| Formula | Symmetry | Case | Method | Remark | Result | measured |
|---|---|---|---|---|---|---|
| ZrTiS2 | P4mm | (110) surface, 7.4 Å film | GGA-PBEsol | - | N(E) within ~0.2 eV of E_F 0.750 states/eV per atom | - |
| rutile stannic oxide (100) | - | film thickness 9.7 Å | RPBE+D3 | - | ionization potential 7.90 eV | SnO2 (P42/mnm): ionisation energy = 7.9 eV |
| AlNaAsI (110) | Fmmm, No. 69 | film thickness 8.8 Å | HSE06@PBE | - | theoretical energy band gap 1.26 eV | - |
| NiCo4Si10 | C2/m, No. 12 | Ni_Si[0] (site 1 of 5), 45-atom simulation cell | LDA | - | N(E) within ~0.4 eV of E_F 0.312 states/eV per atom | - |
| Ga3In3Se4Te2 | Cm, No. 8 | - | PBE+D3(BJ) | - | m_h* (harmonic average over directions) 0.133 m0 | - |
| ordered Sn0.75Si0.25O2 | Cmmm, No. 65 | V_O[0] (next to 3 Sn), 24-atom simulation cell | GGA-PBE | - | avg. 1NN radial relaxation around the defect (+ outward, − inward) -0.096 Å; maximum displacement of a host atom from its unrelaxed position 0.156 Å | - |
| ordered WS1.25Se0.75 | Pm, No. 6 | V_W[0] (site 2 of 4), 24 atoms per supercell, pure elements as reference | PBE+D3(BJ) | - | formation enthalpy 4.81 eV | - |
| Hg (elemental mercury) | - | (101)-cut slab, approximately 12 Å thick, with Cd on the outermost Hg sites | GGA-PBE | doubtful | E_vac − E_F 3.79 eV | - |
| ordered PbSe0.25S0.75 | Pm-3m, No. 221 | - | GGA-PBE | - | maximum zone-centre phonon frequency ω_max of the modelled cell 102.5 cm⁻¹; PbS–PbSe mixing energy (Fm-3m endmembers as reference) 10.02 meV atom⁻¹ | - |
| AlSb (aluminum antimonide) | Cmcm, No. 63 | (110) surface, film thickness 16.7 Å | GGA-PBEsol | - | surface energy per unit area 0.50 J/m^2 | - |
| TaC (tantalum monocarbide) | P63mc, No. 186 | - | PW91 | - | N(E) within ~0.4 eV of E_F 0.367 states/eV per atom | - |
| RuVTiC | P-3m1, No. 164 | - | GGA-PBEsol | - | bulk modulus B_0 247 GPa | - |
| MoZrCN (11-20) | P3m1, No. 156 | film thickness 6.0 Å | LDA | - | surface energy per unit area 3.01 J/m^2 | - |
| ordered Sc0.6Al0.4N | C2/m, No. 12 | - | SevenNet-0+D3(BJ) (machine-learned potential) | - | G_VRH 127.8 GPa; modulus of elasticity (Hill average) 331.5 GPa | - |
| Ga5InN6 | P3m1, No. 156 | C_N (site 1 of 6), on 1 of 18 sublattice sites | GGA-PBE | - | a 3.276 Å; unit-cell parameter c 16.17 Å; average distance from the dopant site to its 4 nearest neighbors 1.989 Å; change in average atomic volume 0.620 % | - |
| C40 CrSi2 | P6222 | (0001) surface, 10.6 Å film | r²SCAN | doubtful: it includes the strain energy of another functional's geometry | surface energy per unit area 2.02 J/m^2 | - |
| MnVSi4 | C2/m, No. 12 | - | GGA-PBEsol | - | mean atomic volume 11.8 A^3/atom | - |
| NiRuSi2 (001) | P21, No. 4 | film thickness 13.7 Å | GGA-PBEsol | - | surface energy per unit area 2.13 J/m^2 | - |
| pyrite-type nickel disulfide (001) | - | film thickness 8.3 Å | GGA-PBEsol | - | N(E) within ~0.2 eV of E_F 0.606 states/eV per atom | - |
| Zn2RuFe3Ge2 | I4mm, No. 107 | - | LDA | - | N(E) within ~0.4 eV of E_F 0.997 states/eV per atom; spin polarization P close to the Fermi level -47.94 %; largest local magnetic moment (spin contribution) 1.650 Bohr magnetons | - |
| ordered BaZr0.5Ti0.5O3 | Amm2, No. 38 | Zr_Ba[0], 30-atom simulation cell | GGA-PBEsol | - | avg. 1NN radial relaxation around the defect (+ outward, − inward) -0.046 Å; maximum displacement of a host atom from its unrelaxed position 0.464 Å | - |
| GaNi6Si | P4/mmm, No. 123 | - | GGA-PBE | doubtful | N(E) within ~0.4 eV of E_F 0.723 states/eV per atom; spin polarization P close to the Fermi level -20.26 % | - |
| monoclinic yttrium niobate (010) | - | film thickness 10.9 Å | HSE06@PBE | - | ionization potential 8.32 eV | - |
| Sn2PbSSe2 | P3m1, No. 156 | - | LDA | - | G_VRH 35.89 GPa; modulus of elasticity (Hill average) 89.92 GPa; single-crystal elastic constant C11 106.7 GPa; single-crystal elastic constant C12 30.33 GPa; single-crystal elastic constant C13 45.86 GPa; single-crystal elastic constant C33 88.37 GPa | - |
| ordered Rb0.5Na0.5O | Pmmn, No. 59 | - | MACE-MPA-0 (machine-learned potential) | - | G_VRH 12.97 GPa; modulus of elasticity (Hill average) 34.27 GPa; maximum zone-centre phonon frequency ω_max of the modelled cell 814.9 cm⁻¹; isotropic Poisson ratio (VRH) 0.321; v_L (polycrystal) 3.938 km s⁻¹; polycrystalline transverse sound velocity 2.022 km s⁻¹ | - |
| ZnMnF4 | Cmmm, No. 65 | - | GGA-PBE | - | a 6.883 Å; cell length b 6.930 Å; unit-cell parameter c 3.254 Å | - |
| Mg2SiGeO6 | Cm | - | RPBE | - | theoretical energy band gap 2.96 eV | - |
| NaYS2 | R-3m | Cd substituting for Na, 1 in 7 | r²SCAN | - | a 3.954 Å; unit-cell parameter c 19.84 Å; average distance from the dopant site to its 6 nearest neighbors 2.838 Å; change in average atomic volume -0.787 % | - |
| WMoTe4 | P-6m2 | I substituting for Te (next to 3 W), under +1% of biaxial strain in the (0001) plane, 1 in 16 | rev-vdW-DF2 | - | a 3.571 Å; unit-cell parameter c 14.16 Å; average distance from the dopant site to its 3 nearest neighbors 2.766 Å; change in average atomic volume 1.166 % | - |
| Al2Zn | P-3m1, No. 164 | C_i[0], 24-site supercell, μ_Zn at the Zn-rich limit | LDA | doubtful | formation enthalpy 1.49 eV | - |
| FeCoNi | I4mm | - | GGA-PBEsol | - | N(E) within ~0.2 eV of E_F 1.133 states/eV per atom; average electron speed at the Fermi level 2.626 10⁵ m/s; spin polarization P close to the Fermi level -66.39 %; G_VRH 80.17 GPa; modulus of elasticity (Hill average) 213.4 GPa; single-crystal elastic constant C11 355.0 GPa | FeCoNi (alloy, Fm-3m): shear modulus = 65 GPa (isotropic average from single-crystal sound velocities); FeCoNi (Fm-3m): Young's modulus = 162 GPa (polycrystal) |
| InKS2 (11-20) | R-3m, No. 166 | film thickness 3.9 Å | r²SCAN | - | surface energy per unit area 0.20 J/m^2 | - |